Computed values

LiSr4CeCd4P7 [R3m] was studied in DFT (r2SCAN), where its shear modulus equals 36 GPa and its Young's modulus equals 90 GPa. Within DFT (r2SCAN), tetragonal In<sub>2</sub>AsSe [No. 123] is found to have a shear modulus of 38 GPa and a Young's modulus of 97 GPa. Within r²SCAN+rVV10, delafossite copper indium oxide [No. 166] is found to have a shear modulus of 39 GPa and a Young's modulus of 107 GPa. zinc-blende gallium mononitride was studied in DFT (r2SCAN), where its shear modulus equals 113 GPa and its Young's modulus equals 284 GPa. In the lab, GaN (F-43m) shows a Young's modulus of 293 GPa (film, Berkovich nanoindentation). In the lab, GaN (hexagonal, P63mc) shows a shear modulus of 121 GPa (Voigt average of measured single-crystal stiffnesses). rhombohedral ThMo<sub>6</sub>Se<sub>8</sub> [No. 148] was studied in r²SCAN+rVV10, where its shear modulus equals 53 GPa and its Young's modulus equals 134 GPa. Within DFT (r2SCAN), α-Ga<sub>4</sub>GeO<sub>8</sub> [No. 12] is found to have a shear modulus of 82 GPa and a Young's modulus of 214 GPa. Nd6YGa [P4/mmm] was studied in DFT (r2SCAN), where its shear modulus equals 22 GPa and its Young's modulus equals 56 GPa. Sr4Ta3VO12 [I41/a] was studied in DFT (r2SCAN), where its shear modulus equals 88 GPa and its Young's modulus equals 224 GPa. Within DFT (r2SCAN), triclinic Zn<sub>4</sub>Si<sub>10</sub>O<sub>23</sub>F<sub>2</sub> [No. 1] is found to have a shear modulus of 27 GPa and a Young's modulus of 66 GPa. Ca2SmTaO6 [P21] was studied in DFT (r2SCAN), where its shear modulus equals 69 GPa and its Young's modulus equals 178 GPa. orthorhombic CuRe<sub>2</sub>O<sub>6</sub> [No. 71] was studied in DFT (r2SCAN), where its shear modulus equals 106 GPa and its Young's modulus equals 274 GPa. Nb3W2S10 [P-3m1] was studied in DFT (r2SCAN), where its shear modulus equals 27 GPa and its Young's modulus equals 66 GPa. Within DFT (r2SCAN), Hf5TaC6 [C2/m] is found to have a shear modulus of 211 GPa and a Young's modulus of 498 GPa. Within DFT (r2SCAN), cubic Gd<sub>2</sub>Mn<sub>2</sub>O<sub>7</sub> [No. 227] is found to have a shear modulus of 115 GPa and a Young's modulus of 290 GPa. Within DFT (r2SCAN), tetragonal KBa<sub>2</sub>Nb<sub>4</sub>O<sub>12</sub> [No. 139] is found to have a shear modulus of 120 GPa and a Young's modulus of 300 GPa. Within r²SCAN+U, CrWO5 [P4/n] is found to have a shear modulus of 41 GPa and a Young's modulus of 95 GPa. Within r²SCAN+U, Cu5ZnTi4Ta4O24 [P222] is found to have a shear modulus of 113 GPa and a Young's modulus of 290 GPa. tetragonal Nb<sub>2</sub>Se [No. 129] was studied in DFT (r2SCAN), where its shear modulus equals 38 GPa and its Young's modulus equals 94 GPa. Within DFT-PBEsol, orthorhombic V<sub>4</sub>C<sub>3</sub> [No. 65] is found to have a shear modulus of 173 GPa and a Young's modulus of 426 GPa. monoclinic Pb<sub>4</sub>HfMo<sub>3</sub>O<sub>15</sub> [No. 4] was studied in r²SCAN+U, where its shear modulus equals 23 GPa and its Young's modulus equals 57 GPa. rhombohedral Mg<sub>9</sub>MnO<sub>8</sub>(AsO<sub>4</sub>)<sub>2</sub> [No. 166] was studied in r²SCAN+U+rVV10, where its shear modulus equals 95 GPa and its Young's modulus equals 234 GPa. monoclinic Li<sub>2</sub>CrO<sub>3</sub> [No. 15] was studied in r²SCAN+U, where its shear modulus equals 48 GPa and its Young's modulus equals 122 GPa. cubic CsUO<sub>3</sub> [No. 221] was studied in DFT (r2SCAN), where its shear modulus equals 77 GPa and its Young's modulus equals 195 GPa. Within DFT-PBEsol, tetragonal Hf<sub>3</sub>Ir<sub>4</sub>Al [No. 123] is found to have a shear modulus of 94 GPa and a Young's modulus of 248 GPa.